Calculated properties

Formula & Space group & Case & Functional & Remark & Result & lab value \\
\hline
GaTi$_{2}$ & P6$_{3}$/mmc, #194 & at 2.5 GPa & LDA & - & lowest q = 0 optical phonon frequency ν$_{opt}$ (minus sign if imaginary) 109.8 cm^-1 & - \\
BiSbNb$_{2}$Cl$_{16}$ & C2, #5 & +2% uniaxial strain along [010] & PBE+D3(BJ) & - & maximum distance from Sb to its first-shell neighbors 2.378 Å; average transverse strain -0.670 % & - \\
GeSi$_{2}$N$_{4}$ & Pm, #6 & +3% biaxial strain in the (001) plane, other dimensions held & PBEsol & - & calculated direct band gap 3.217 eV & - \\
Al$_{2}$CoRu & P4/mmm, #123 & - & WC & - & density of states within about 0.2 eV of the Fermi energy 0.565 states/eV per atom; average Fermi velocity 3.871 10⁵ m/s & - \\
KVS2 & R3m & on the lattice of KVSe2 & PBE & - & total magnetic moment per atom 0.50 μB per atom & - \\
MoNbN$_{2}$ & P$\bar{3}$m1, #164 & -1.5% biaxial strain in the (0001) plane & PBEsol & - & strain component in the direction normal to (0001) 1.099 % & - \\
Cd$_{2}$HgTe$_{3}$ & P3m1, #156 & - & PBEsol & - & formation energy per atom -0.30 eV per atom & - \\
NiPdCo$_{2}$ & Pmmm, #47 & - & EAM (force field) & - & K$_{0}$ 166 GPa & - \\
NbTaTiN$_{3}$ & Imm2, #44 & +3.6% shear strain between [010] and [100] & PBEsol & - & density of states within about 0.2 eV of the Fermi energy 0.424 states/eV per atom; energy relative to the unstrained structure 4.897 meV per atom; shear component of the stress tensor 4.253 GPa & - \\
MoPtS4 & P-6m2 & on the lattice of MoPtSe4 & r2SCAN & - & density of states within about 0.2 eV of the Fermi energy 0.461 states/eV per atom & - \\
AlBNSb & R3m, #160 & - & PET-OMAD-S (machine-learned potential) & - & C$_{44}$ 49.14 GPa; Hill-averaged Poisson ratio 0.259; longitudinal acoustic velocity (polycrystalline average) 6.571 km s⁻¹; S-wave velocity of the polycrystalline material 3.748 km s⁻¹; Θ$_{D}$ (elastic) 510.0 K & - \\
NbAs$_{2}$ & C2/m, #12 & +0.5% uniaxial strain along [100] & PET-OMat-S+D3(BJ) (machine-learned potential) & - & average volume per atom 17.8 Å^3/atom & unstrained NbAs2 (C2/m): volume 18.01 Å³/atom (295 K, diffraction) \\
ordered Ba$_{0.5}$Sr$_{0.5}$HfO$_{3}$ & P4/mmm, #123 & - & HSE06@PBE & - & calculated bandgap energy 5.45 eV & - \\
ordered Cd$_{0.5}$Hg$_{0.5}$S & R3m, #160 & +2.4% biaxial strain in the (0001) plane & r2SCAN & - & strain component in the direction normal to (0001) -2.232 % & - \\
Sr2ZnP2 & Ibam & - & HSE06 & - & calculated bandgap energy 1.45 eV & - \\
Pb3S2Se & I4/mmm & +0.8% biaxial strain in the (001) plane & SevenNet-l3i5 (machine-learned potential) & - & energy relative to the unstrained structure 1.296 meV per atom; mean in-plane stress (negative in compression) 0.920 GPa & - \\
ZnCoRb$_{2}$F$_{6}$ & P4/mmm, #123 & - & PBE+U & - & total magnetic moment per atom 0.30 μB per atom & - \\
YGaN2 & I41/amd & - & PBEsol & - & hole conductivity effective mass (directional harmonic mean) 0.525 m_e & - \\
CaMoSe2Cl & I-4m2, #119 & - & optB88-vdW & - & density of states within about 0.2 eV of the Fermi energy 0.570 states/eV per atom & - \\
wurtzite CdSe & P63mc & +3% uniaxial strain along [0001] & PBE+D3 & - & lowest q = 0 optical phonon frequency ν$_{opt}$ (minus sign if imaginary) 27.22 cm^-1 & - \\
zinc-blende AlN & - & +1.6% biaxial strain in the (001) plane & r2SCAN & - & calculated direct band gap 4.617 eV & AlN (F-43m): smallest direct gap 5.93 eV (film, spectroscopic ellipsometry) \\
SnCdTe$_{2}$ & Cmmm, #65 & - & AM05 & doubtful & density of states within about 0.4 eV of the Fermi energy 0.217 states/eV per atom & - \\
ordered Ge$_{0.25}$Si$_{0.75}$O$_{2}$ & C2, #5 & -1% uniaxial strain along [001] & LDA & - & average volume per atom 12.8 Å^3/atom & - \\
wurtzite SiC & - & started as wurtzite & GFN1-xTB (tight binding) & - & energy difference ΔE with respect to the R3m phase 23.86 meV per atom & - \\